PET-MAD-S 1.6 (machine-learned potential) predicts that SnC5 (space group P3m1) has a volume of 9 Å³/atom.

DFT (LDA) predicts that ordered In0.75Ga0.25P (space group I-43m, #217) has a volume of 19 Å³/atom.

In the lab, CoFe (Pm-3m) shows an ordered moment of 2.8 μB (for Fe, ordered alloy, approximate, neutron diffraction and magnetization). WC gives CoFe (space group Pm-3m, #221) an electronic density of states near the Fermi level (within about 0.2 eV) of 0.684 states/eV per atom, a spin polarization ratio near the Fermi energy of -58.93 % and a highest spin moment of any atom of 2.756 μB.

EAM (force field) gives D022 TaAl3 (+1% uniaxial strain along [110]) a lowest Γ-point phonon frequency excluding acoustic modes (imaginary reported as negative) of 114.4 cm-1.

In the lab, InN (F-43m) shows a band gap of 0.61 eV (zincblende, direct). hybrid DFT (HSE06) gives InN (space group F-43m, #216) a theoretical bandgap of 0.4 eV.

PET-MAD-S 1.6 (machine-learned potential) gives Rh3Cu3Al2 (space group R-3m, #166) (at 4 GPa) a volume of 13 Å³/atom.

DFT (r2SCAN) gives Li2TaSbO6 (space group R-3) a theoretical minimum vertical band gap of 3.754 eV.

DFT-PBE predicts that Cr2SbBi (space group P-6m2) has a volume of 22 Å³/atom.

vdW-DF-C09 predicts that FeNi2O3 (space group P-3m1, #164) (-0.8% biaxial strain in the (10-10) plane) (remark: not the ground state) has a volume of 9 Å³/atom.

DFT-PBEsol predicts that Zr3Mo3GaSn (space group R3, #146) has a volume of 18 Å³/atom.

revPBE+D3(BJ) predicts that Cu3PSb (space group P-6m2, #187) (at 10 GPa) has a theoretical bandgap of 0.0 eV.

DFT-PBE gives ZnSiO3 (space group R32, #155) (+3.6% uniaxial strain along [0001], other dimensions held) (remark: doubtful) a harmonic mean of the directional hole effective masses of 1.354 m_0.

rVV10 gives ordered W0.5Mo0.5Te1.25S0.25Se0.5 (space group Cm, #8) a harmonic mean of the directional hole effective masses of 1.376 m_0.

hybrid DFT (HSE06) gives a freestanding sheet of GaTe (+1.5% biaxial strain in its plane) a theoretical bandgap of 2.1 eV.

rev-vdW-DF2 predicts that Ga4O (space group P-43m, #215) has a density of 5.496 g/cm³, an average nearest-neighbor distance of 2.037 Å, a lattice constant a of 4.466 Å and a mean distance d_avg of the 4 nearest atoms from the O site of 2.037 Å.

hybrid DFT (HSE06) gives W2MoSi6 (space group C222, #21) (at 16 GPa) a theoretical bandgap of 0.3 eV.

DFT-PBE gives WAl2 (space group Cmmm, #65) (on the lattice of TiAl2) an electronic density of states near the Fermi level (within about 0.2 eV) of 0.739 states/eV per atom.

SevenNet-l3i5 (machine-learned potential) gives Ba2HfPbO6 (space group P4/mmm, #123) a G_Hill of 77.14 GPa, an isotropic Young's modulus in the Voigt–Reuss–Hill (VRH) scheme of 192.3 GPa, a polycrystalline Poisson's ratio ν (Hill average) of 0.247, a longitudinal acoustic velocity (polycrystalline average) of 5.342 km s⁻¹, a polycrystalline shear wave velocity of 3.098 km s⁻¹ and an elastic Debye temperature θD of 409.4 K.

In the lab, CdGa2Se4 (I-4) shows a highest zone-centre phonon of 257 cm⁻¹ (single crystal, room-temperature Raman). DFT-PBEsol predicts that defect chalcopyrite CdGa2Se4 (remark: without LO-TO splitting) has a highest-frequency Γ mode without LO–TO splitting of 253 cm-1.

WC predicts that LaMg2 (space group P6_3/mmc, #194) (on the lattice of CaMg2) has an electronic density of states near the Fermi level (within about 0.4 eV) of 1.102 states/eV per atom.

rigid-ion Morse (force field) predicts that ordered Ge0.5Si0.5O2 (space group Cmmm, #65) (+3% uniaxial strain along [010]) has an E_strain of 10.84 meV/atom and a uniaxial stress (+ tensile, − compressive) of 12.50 GPa.

Experimentally, RuSi (P213) has a band gap of 0.31 eV (activated resistivity). DFT (r2SCAN) predicts that FeSi-type RuSi has a theoretical minimum vertical band gap of 0.410 eV.

DFT-PBE predicts that Cu2PI (space group R-3m) has an electronic density of states near the Fermi level (within about 0.2 eV) of 0.535 states/eV per atom and an average vF of 6.507 10⁵ m/s.

DFT (LDA) predicts that ordered Ge0.625Si0.375 (space group Pmm2, #25) (+1.5% uniaxial strain along [100], other dimensions held) has a theoretical bandgap of 0.4 eV.